antifluorite lithium selenide (111), t_film = 6.9 Å by PBE0@PBE → ionization potential 5.7 eV
Sc2AlN3 [Immm] by PET-OMat-S+D3(BJ) (machine-learned potential) → volume 10 Å³/atom
Zn3SSe2 [Cmc21] by Stillinger-Weber (force field) → volume 22 Å³/atom
delta′-niobium nitride, molybdenum on the niobium site (MoNb), site fraction 1/18 by GGA-PBE → substitution energy 1.7 eV
nickel monoboride, film with its surfaces parallel to the (001) planes, film thickness ~9 Å by GGA-PBEsol → density of states within about 0.2 eV of the Fermi level 0.285 states/eV per atom
indium arsenide, gallium on the indium site (GaIn), site fraction 1/16 by DFT-LDA (remark: doubtful) → substitution energy -0.1 eV
K2TaNbO6 [P4/mmm] by DFT-LDA → lattice constant a 3.959 Å, lattice constant c 7.919 Å
WO3 [Pm-3m], H substituting for O, 1 in 24 by GGA-PBEsol → lattice constant a 3.802 Å, mean distance from the doped site to its 2 nearest neighbours 1.928 Å, change in volume per atom -0.421 %
NbMo3Se8 [Imm2], tungsten on the molybdenum site (WMo) (site 2 of 2), site fraction 1/6 by r²SCAN+rVV10 (remark: doubtful: the average over energy may be far from the value at the Fermi level itself, and can even change the other way) → density of states within about 0.4 eV of the Fermi level 0.256 states/eV per atom
SrCd2P2, film with its surfaces parallel to the (0001) planes, about 15 Å thick, orientation given in the ordered crystal's axes, with zinc in place of the outermost cadmium by GGA-PBE → computed band gap 0.5 eV
rhenium [Cmcm] by PET-OMat-S (machine-learned potential) → volume 15 Å³/atom [observed: Re (P63/mmc): volume 14.71 Å³/atom (diffraction)]
SnGe4Si (11-20) [P3m1], 6.1 Å thick hydrogen-passivated film by r²SCAN → ionization potential 4.8 eV
WSSe [P3m1], free-standing 2D crystal, 4 ML by PET-OMat-S+D3(BJ) (machine-learned potential) → cleavage energy 0.6 J/m2
palladium diarsenide (001) [C2/c], t_film = 13.3 Å by DFT-LDA → surface energy 1.5 J/m2
germanium telluride (10-10) [P6_3/mmc], t_film = 11.0 Å by GGA-PBE → work function 4.4 eV [observed: GeTe (R3m): work function 4.8 eV (2e+20 carriers per cm³, p-type, from Al-Al2O3-GeTe junction, tunnelling)]
orthorhombic nickel germanide (100), t_film = 5.3 Å by WC → work function 4.5 eV
magnesium oxide, film with its surfaces parallel to the (0001) planes, around 11 angstroms thick, outermost magnesium swapped out for zinc by GGA-PBE → electron affinity 3.8 eV
Cu4OS [P-43m] by GGA-PBEsol → hole mass (harmonic mean over directions) 0.327 m_e, elastic constant C44 -1.81 GPa
WMo3TeS4Se3 [Pm] by rev-vdW-DF2 → volume 20 Å³/atom
β-gallium nitride, lead on the gallium site (PbGa), site fraction 1/27 by GGA-PBE → lattice constant a 4.583 Å, mean distance from the doped site to its 4 nearest neighbours 2.212 Å, change in volume per atom 2.326 %
HfZrTaSe6, antimony on the selenium site (SbSe) (next to 2 Ta and 1 Zr) in a sheet, site fraction 1/18 by r²SCAN (remark: doubtful: it includes the strain energy of another functional's geometry) → substitution energy 2.0 eV
Ta2NbP3, film with its surfaces parallel to the (10-10) planes, ~10 Å slab cut parallel to {11-20} of the hexagonal parent structure, with W occupying the outermost Ta sites by r²SCAN+rVV10 → work function 4.6 eV
theta-alumina by GGA-PBE → lattice constant a 11.94 Å, lattice constant b 2.941 Å, lattice constant c 5.671 Å, β of the conventional cell 104.0 ° [observed: a = 11.854, b = 2.904, c = 5.622 Å (neutron powder diffraction, on the paper's own axes)]
TaMoO4 [Pm], free-standing 2D crystal, 2 ML by GGA-PBE → density of states within about 0.2 eV of the Fermi level 0.312 states/eV per atom
SnGeSb2 [R3m], selenium on the antimony site (SeSb) (next to 1 Ge and 3 Sn), 25% Se substitution by GGA-PBEsol → density of states within about 0.4 eV of the Fermi level 0.376 states/eV per atom
Sn3TiS4Se4 [P3m1], scandium on the tin site (ScSn) (site 3 of 3), site fraction 1/12 by DFT-LDA → computed gap between filled and empty levels 0.000 eV
HfTiC2 [Pmmn] by GGA-PBE → density of states within about 0.4 eV of the Fermi level 0.155 states/eV per atom
WSTe [P-6m2], bismuth on the tellurium site (BiTe), site fraction 1/8 by r²SCAN (remark: doubtful: it includes the strain energy of another functional's geometry) → substitution energy 1.3 eV
rock-salt lithium bromide [Fm-3m], neutral lithium vacancy (VLi), bromine-rich, 54 atoms/cell by r²SCAN → formation energy 0.8 eV
Al3B5N8 [Cm], zinc on the aluminum site (ZnAl) (site 1 of 3), site fraction 1/6 by GGA-PBEsol → substitution energy 3.8 eV
Si3GeSn2 [P3m1], neutral germanium interstitial (Ge_i), 24-atom supercell, referenced to the pure elements by GGA-PBEsol → formation energy 2.2 eV
NaH [I4/mmm], under +1% of biaxial strain in the (001) plane by GGA-PBE → lattice constant a 3.455 Å, lattice constant c 4.789 Å